Simulation summary

Within revPBE, MnFeCo6 (P4/mmm) is found to have an electronic DOS in a window of about ±0.2 eV centered on the Fermi energy of 1.356 states/eV per atom, a degree of spin polarisation around EF of -23.10 % and a maximum local spin moment of 2.609 μ_B. Within r2SCAN+rVV10, PbH4 (Cmcm, No. 63) is found to have an electronic DOS in a window of about ±0.2 eV centered on the Fermi energy of 0.156 states/eV per atom. rhombohedral antimony (R-3m, No. 166) (-0.5% uniaxial strain along [11-20]) was studied in DFT-PBE (remark: doubtful), where its electronic DOS in a window of about ±0.2 eV centered on the Fermi energy equals 0.063 states/eV per atom. Within DFT-PBEsol, Ti (Fm-3m) is found to have an electronic DOS in a window of about ±0.2 eV centered on the Fermi energy of 1.641 states/eV per atom, an average Fermi velocity of 3.568 10⁵ m/s and an energy relative to the body-centred cubic (bcc) structure of -46.02 meV/atom. MoIrGe2 (P21, No. 4) (-2.4% biaxial strain in the (001) plane, other dimensions held) was studied in DFT-PBE, where its electronic DOS in a window of about ±0.2 eV centered on the Fermi energy equals 0.602 states/eV per atom. A sheet of HfNbS4 was studied in DFT-PBEsol, where its electronic DOS in a window of about ±0.2 eV centered on the Fermi energy equals 0.396 states/eV per atom. Within DFT (LDA), RuNiGeSi (Pm, No. 6) (-1% biaxial strain in the (001) plane) (remark: doubtful) is found to have an electronic DOS in a window of about ±0.2 eV centered on the Fermi energy of 0.293 states/eV per atom. β′-AgZn (Pm-3m) was studied in PBE+D3, where its electronic DOS in a window of about ±0.2 eV centered on the Fermi energy equals 0.250 states/eV per atom and its average Fermi velocity equals 14.05 10⁵ m/s. Within WC, HfSnS4 (Cmmm, No. 65) is found to have an electronic DOS in a window of about ±0.2 eV centered on the Fermi energy of 0.092 states/eV per atom. MgNiZn (Imma, No. 74) (at 6 GPa) was studied in DFT-PBE, where its electronic DOS in a window of about ±0.2 eV centered on the Fermi energy equals 0.421 states/eV per atom. manganese bismuth (P63/mmc, No. 194) (-2.25% biaxial strain in the (11-20) plane) was studied in DFT (LDA), where its electronic DOS in a window of about ±0.2 eV centered on the Fermi energy equals 0.957 states/eV per atom, its average Fermi velocity equals 2.920 10⁵ m/s, its degree of spin polarisation around EF equals -37.77 %, its maximum local spin moment equals 2.785 μ_B, its total energy per atom referenced to zero strain equals 7.009 meV/atom and its mean biaxial stress (tension positive) equals -2.134 GPa. As measured, MnBi (P63/mmc) has an ordered moment of 3.9 μB (for Mn, at 5 K, by neutron diffraction, on a single crystal). bcc cobalt was studied in optB86b-vdW, where its electronic DOS in a window of about ±0.2 eV centered on the Fermi energy equals 1.521 states/eV per atom, its average Fermi velocity equals 3.097 10⁵ m/s, its degree of spin polarisation around EF equals -81.19 % and its maximum local spin moment equals 1.693 μ_B. In the lab, Co (Im-3m) shows an ordered moment of 1.7 μB (film, for Co).